Calculated properties

| crystal | space group | case | experiment | functional | remark | result |
|---|---|---|---|---|---|---|
| Ca2Mg3Pd2 | C2/m | +1% biaxial strain in the (001) plane | - | PET-OMat-S (machine-learned potential) | - | V/N 23.4 Å³ per atom |
| tetragonal Pt2AuZn3 | P4/mmm | at 3 GPa | - | MACE-MPA-0 (machine-learned potential) | - | lowest optical phonon frequency at Γ (imaginary shown as negative) 48.63 cm-1 |
| tetragonal NbTiZnIn | P4mm | - | - | HISS | - | density of states N(E) averaged over approximately EF ± 0.2 eV 0.370 states/eV per atom; average electron speed at the Fermi level 5.338 10⁵ m/s |
| tetragonal CaYTiPt2 | I-4m2 | - | - | r²SCAN+SOC | - | V/N 22.9 Å³ per atom |
| SrMgZnGa2 | I-4m2 | - | - | hybrid DFT (HSE06) | - | lowest optical phonon frequency at Γ (imaginary shown as negative) 92.29 cm-1 |
| tetragonal BaCo2Sn2 | I4/mmm | on the lattice of BaIr2Sn2 | - | vdW-DF-cx | - | magnetic moment 0.10 μB/atom |
| tetragonal NbRuIr2 | P4/mmm | - | - | TM | - | heat of formation -0.50 eV per atom |
| rhombohedral Si4As7N | R3 | - | - | SCAN | - | density of states N(E) averaged over approximately EF ± 0.4 eV 0.164 states/eV per atom |
| half-Heusler TiNiGe | F-43m | - | - | DFT (PBEsol) | - | effective mass of electrons 0.88 mₑ |
| Co4Mn3Fe | Im-3m | - | - | PBEsol+SOC | doubtful: it includes the strain energy of another functional's geometry | energy of mixing ΔE_mix (reference states: CoFe and CoMn, both in space group Pm-3m) -0.595 meV atom⁻¹ |
| CaCuP | P63/mmc | - | - | DFT (PBEsol) | - | V/N 17.8 Å³ per atom |
| rhombohedral NbW6 | R-3m | - | - | GFN1-xTB (tight binding) | - | shear modulus (VRH average) 139.4 GPa; Young's modulus (Voigt–Reuss–Hill average) 362.0 GPa; second-order elastic constant C11 507.2 GPa; second-order elastic constant C12 204.9 GPa; second-order elastic constant C13 171.6 GPa; second-order elastic constant C33 579.2 GPa |
| 1T-zirconium(IV) sulfide | - | - | - | r²SCAN+D3(BJ) | doubtful: two programs disagree under rev-vdW-DF2 | V/N 22.7 Å³ per atom |
| cubic ordered Al0.25In0.75N | Pm-3m | - | - | DFT (PBEsol) | - | D_calc 7.596 g cm⁻³; average distance from each atom to its closest neighbor 2.269 Å; a 4.538 Å; mean bond length between the N site and its 6 nearest neighbours 2.269 Å |
| Ge4SSeTe2 | R3m | at 3 GPa | - | HISS | - | calculated direct band gap 0.875 eV |
| tetragonal RePt8 | I4/mmm | - | - | BEEF-vdW | - | density of states N(E) averaged over approximately EF ± 0.2 eV 1.379 states/eV per atom |
| monoclinic ZnCdSSe | Cm | at 1.5 GPa | - | Stillinger-Weber (force field) | - | V/N 23.3 Å³ per atom |
| tetragonal Zr3In2Zn | P4/mmm | - | - | PET-OMat-S (machine-learned potential) | - | lowest optical phonon frequency at Γ (imaginary shown as negative) 69.47 cm-1 |
| MgZnTe2 | Pmn21 | - | - | HISS | - | calculated direct band gap 3.028 eV |
| trigonal ZrTi2Pt3Si3 | P3m1 | -2% biaxial strain in the (0001) plane | - | hybrid DFT (HSE06) | - | calculated electronic band gap 1.68 eV |
| IrCu | I41/amd | - | - | HSE03 | - | calculated electronic band gap 0.00 eV |
| trigonal Ga3Al3P2Sb4 | P3m1 | - | - | DFT (r2SCAN) | without LO-TO splitting | ω_max(Γ) 423 cm-1 |
| monoclinic In2GaAlAs4 | Cm | - | - | evGW0@r²SCAN | - | calculated direct band gap 1.034 eV |
| Cs2PtCl6 | Fm-3m | - | optical gap 2.16 eV (powder) | hybrid DFT (HSE06) | - | calculated direct band gap 3.599 eV |